We ran PET-OMAD-S (machine-learned potential) on W2MoGa2 [P4/mbm] (remark: without LO-TO splitting) and found that its top optical phonon is 315 cm-1.

We ran DFT-PBEsol on HfMo₅ [Cmmm] (remark: without LO-TO splitting) and found that its top optical phonon is 264 cm-1.

When CaCu₂Al [R3̄m] is calculated with MACE-MPA-0 (machine-learned potential) (remark: without LO-TO splitting), the top optical phonon is 327 cm-1.

When Sr₂BaAsPO₈ [R3m] is calculated with MACE-MPA-0 (machine-learned potential) (remark: without LO-TO splitting), the top optical phonon is 957 cm-1.

When AlB2-type TaB2 [P6/mmm] (+3.6% uniaxial strain along [11-20], other dimensions held) is calculated with DFT (r2SCAN) (remark: without LO-TO splitting), the top optical phonon is 780 cm-1.

We ran MACE-MPA-0 (machine-learned potential) on TaV2Cr4Mo [Pmmm] (remark: without LO-TO splitting) and found that its top optical phonon is 281 cm-1.

We ran DFT-PBEsol on tetragonal yttrium oxide fluoride (remark: without LO-TO splitting) and found that its top optical phonon is 541 cm-1.

We ran DFT-PBEsol on NiNb [Pm3̄m] (remark: without LO-TO splitting) and found that its top optical phonon is 135 cm-1.

We ran MACE-MPA-0 (machine-learned potential) on YLu₂NbO₇ [Cmcm] (remark: without LO-TO splitting) and found that its top optical phonon is 893 cm-1.

When Sc₂Pd₆B [Fm3̄m] is calculated with hybrid DFT (HSE06) (remark: without LO-TO splitting), the top optical phonon is 550 cm-1.

We ran PET-OMat-S (machine-learned potential) on Pt5O8 [F-43m] (remark: without LO-TO splitting) and found that its top optical phonon is 538 cm-1.

We ran DFT-PBEsol on W₂GaC [R3̄m] (remark: without LO-TO splitting) and found that its top optical phonon is 696 cm-1.

When PAt₃ [R3̄] is calculated with r2SCAN+D3(BJ) (remark: without LO-TO splitting), the top optical phonon is 266 cm-1.

When Fe₃Rh₂ [P4/mmm] is calculated with DFT-PBEsol (remark: without LO-TO splitting), the top optical phonon is 291 cm-1.

We ran PET-OMat-S (machine-learned potential) on Tl3ErV2O8 [P-3m1] (remark: without LO-TO splitting) and found that its top optical phonon is 859 cm-1.

We ran DFT-PBEsol on RbTlLi₂Cd₂Te₄ [C222] (remark: without LO-TO splitting) and found that its top optical phonon is 303 cm-1.

We ran MACE-MPA-0 (machine-learned potential) on BiPb₂TaO₆ [I4/m] (remark: without LO-TO splitting) and found that its top optical phonon is 731 cm-1.

When Cu3NbSe3Te [R3m] is calculated with DFT-PBEsol (remark: without LO-TO splitting), the top optical phonon is 312 cm-1.

We ran SevenNet-0 (machine-learned potential) on CoPt₄Ni₃Si₄ [Pm] (remark: without LO-TO splitting) and found that its top optical phonon is 419 cm-1.

When TaWN₂ [P6̄m2] ((0001)-plane biaxial strain: -3.6%, cell clamped out of plane) is calculated with PET-OMat-S (machine-learned potential) (remark: without LO-TO splitting), the top optical phonon is 522 cm-1.

We ran PET-MAD-S 1.6 (machine-learned potential) on BaCu₂S₂ [I4/mmm] (under uniaxial strain of +1.5% in the [110] direction, other dimensions fixed) (remark: without LO-TO splitting) and found that its top optical phonon is 290 cm-1.

We ran DFT (r2SCAN) on TiCo₂Sn [P4/mmm] ((001) biaxial strain, ε = -0.5%) (remark: without LO-TO splitting) and found that its top optical phonon is 310 cm-1.

When Sn5Se4Te [Immm] is calculated with PET-OMat-S (machine-learned potential) (remark: without LO-TO splitting), the top optical phonon is 141 cm-1.

We ran DFT (r2SCAN) on MgCd₃Zn₂Se₆ [P3m1] (remark: without LO-TO splitting) and found that its top optical phonon is 314 cm-1.

We ran DFT-PBEsol on Pb2MgHgS4 [Pmm2] (remark: without LO-TO splitting) and found that its top optical phonon is 252 cm-1.

We ran DFT-PBEsol on KH2PO3S [Cm] (+1% biaxial strain in the (001) plane) (remark: without LO-TO splitting) and found that its top optical phonon is 2328 cm-1.

When calcium metavanadate [C2/m] is calculated with DFT-PBEsol (remark: without LO-TO splitting), the top optical phonon is 910 cm-1. Experimentally, it has a highest zone-centre phonon of 958 cm⁻¹ (powder, Raman spectroscopy).

When C4H12F4O2S2Sn2 [P-1] (at 6 GPa) is calculated with rVV10 (remark: without LO-TO splitting), the top optical phonon is 3153 cm-1.

When Ta₅Fe [P4/mmm] is calculated with EAM (force field) (remark: without LO-TO splitting), the top optical phonon is 198 cm-1.

We ran DFT-PBEsol on RbCrTeO₆ [P312] (remark: without LO-TO splitting) and found that its top optical phonon is 681 cm-1.

When NbMoN₂ [Pmma] is calculated with MACE-MPA-0 (machine-learned potential) (remark: without LO-TO splitting), the top optical phonon is 572 cm-1.

When Ti₃CrTe₆ [R3̄] is calculated with DFT-PBEsol (remark: without LO-TO splitting), the top optical phonon is 279 cm-1.